First-principles data

NiO (space group #166), -1% axial strain in the [11̄00] direction
functional: HSE06 hybrid DFT
total magnetic moment per atom: 0.0 μB/atom

CsBH₄ (space group #216)
functional: r2SCAN+D3(BJ)
E_form: -0.5 eV per atom
expt.: CsBH4 (Fm-3m): formation enthalpy = -264 kJ/mol (298 K)

InTi₂Si (space group #123)
functional: HSE06 hybrid DFT
remark: doubtful
mean magnitude of the group velocity on the Fermi surface: 4.888 10⁵ m/s

Ir₅Ni (space group #187), same cell size and shape as NiCu₅
functional: GGA-PBEsol
electrical resistivity at 300 K: 6 μΩ cm

rock salt SnTe, -2.25% axial strain in the [001] direction
functional: GGA-PBEsol
wavenumber of the lowest-lying optical phonon at the Brillouin zone centre (negative if imaginary): 32.65 cm-1

rhombohedral Bi₂Te₃ (space group #166), [112̄0] axis strained by +3%, remaining dimensions unchanged
functional: rVV10
remark: without LO-TO splitting
highest phonon wavenumber at q = 0 (without LO–TO splitting): 128 cm-1
expt.: unstrained Bi2Te3 (tetradymite, R-3m): highest zone-centre phonon = 134 cm⁻¹ (Raman spectroscopy)

Cu₃Co₃La₃Ca₂Li (space group #5)
functional: r2SCAN meta-GGA
E_form: 0.1 eV per atom

HfPd (space group P21/m)
functional: GGA-PBEsol
remark: doubtful: it relaxed to a cell whose proportions differ from the given one's by over 8%
E_form: -0.7 eV per atom
expt.: HfPd (Cmcm): formation enthalpy = -134.8 kJ/mol (high-temperature mixing calorimetry at 1400 K)

NbMoVS₆ (space group #8), biaxially strained by -1% in the (001) plane
functional: HSE06+D3(BJ)
calculated VBM–CBM gap: 0.0 eV

MgZnSe2 (space group P-4m2), +2.25% biaxial strain in the (001) plane, other dimensions held
functional: PET-OMat-S (machine-learned potential)
ΔE vs. the undeformed cell: 8.206 meV atom⁻¹
average in-plane stress (tensile positive): 2.205 GPa

WMo₂Se₆ (space group #8), 0.5 GPa
functional: PET-OMat-S+D3(BJ) (machine-learned potential)
average volume per atom: 20 Å³ per atom

alpha-HgS, biaxially strained by +1.6% in the (112̄0) plane
functional: PET-MAD-S 1.6+D3(BJ) (machine-learned potential)
wavenumber of the lowest-lying optical phonon at the Brillouin zone centre (negative if imaginary): 36.43 cm-1

CaRbSbI₆ (space group #149)
functional: r2SCAN meta-GGA
electron band mass: 1.15 m_e

Ni5PdCu2 (space group I4/mmm)
functional: PBEsol+SOC
total magnetic moment per atom: 0.3 μB/atom

HfNbN2 (space group Pmma)
functional: r2SCAN meta-GGA
electrical resistivity at 300 K: 34 μΩ cm

ZnCoY₂C (space group #123)
functional: HSE06 hybrid DFT
DOS within ~0.2 eV of EF: 0.444 states/eV per atom